Calculated properties

formula, space group, functional, remark, energy of formation [eV/atom], observed
Mo4Rh, R-3m, PBEsol, -, 0.10, -
Ga3AlP3N, Pmm2, PBEsol, -, -0.44, -
MnCo2InGa2, I4/mmm, PBEsol, -, -0.09, -
Ti3Rh2CoAl3, P-62m, r²SCAN+rVV10, -, -0.71, -
Au3Li, Pm-3m, SCAN, -, -0.44, -
Sn4SSe2Te, Pmm2, PBEsol, -, -0.39, -
Ba2OsH6, Fm-3m, r²SCAN, -, -0.65, -
PbP2Te4, R-3m, rVV10, -, 0.06, -
Cu2In, Fd-3m, AM05+SOC, doubtful: it includes the strain energy of another functional's geometry, -0.03, "Cu2In (η, P63/mmc): formation enthalpy -24 kJ/mol"
GeSiO4, I-4, LDA, doubtful: it includes the strain energy of another functional's geometry, -2.41, -
AuCu, Pm-3m, SCAN+rVV10, -, -0.10, AuCu (P4/mmm): formation enthalpy -18 kJ/mol
InGaAsP, I212121, r²SCAN, -, -0.42, -
TaTi3Mo4, Pmmm, PET-OMat-S (machine-learned potential), -, -0.07, -
Pb3C2Ge, Imm2, LDA, -, 1.12, -
TaNbW3, I4mm, rMS-RPBEl, doubtful: it includes the strain energy of another functional's geometry, -0.09, -
AgCaCoH6, F-43m, r²SCAN, -, -0.29, -
ordered LiBr0.2I0.8, I4/mmm, rSCAN, doubtful: it includes the strain energy of another functional's geometry, -1.53, -
SrZrSO6, P312, PBEsol, -, -2.26, -
MgTaPd6, P4/mmm, PBEsol, -, -0.57, -
MnPd2, C2/m, PBEsol, not the ground state, -0.16, -
V4C3, R-3m, r²SCAN+rVV10, doubtful: it includes the strain energy of another functional's geometry, -0.64, -
ordered Ti0.5Hf0.5, P4/mmm, PBEsol, -, 0.11, -
Sc3HfSn2C2, P3m1, SevenNet-l3i5 (machine-learned potential), -, -0.72, -
Ga2Al3P3As2, R3m, SevenNet-l3i5 (machine-learned potential), -, -0.51, -